Computed values

With LDA, we obtain for PtAsS [Pmn2₁, No. 31] a volume of 17.9 Å³/atom.

Calculations on Rb2PbZnF6 [Fm-3m] with PET-MAD-S 1.6+D3(BJ) (machine-learned potential) yield a shear modulus (Hill average) of 21.15 GPa, a Young's modulus (Hill average) of 56.84 GPa, an elastic constant C11 of 115.3 GPa, an elastic constant C12 of 33.31 GPa, an elastic constant C44 of 13.12 GPa and a Poisson's ratio (Hill average) of 0.344.

Calculations on the copper niobium oxide CuNbO₃ [C2/m, No. 12] (biaxially strained by +2.4% in the (001) plane, cell otherwise fixed) with DD-r2SCANH yield a calculated smallest direct gap of 2.425 eV. Experimentally, unstrained CuNbO3 (C2/m) has a smallest direct gap of 2.09 eV (powder, diffuse reflectance).

With WC, we obtain for TiCu₅ intermetallic [F4̄3m, No. 216] a density of states within about 0.2 eV of the Fermi level of 0.696 states/eV per atom.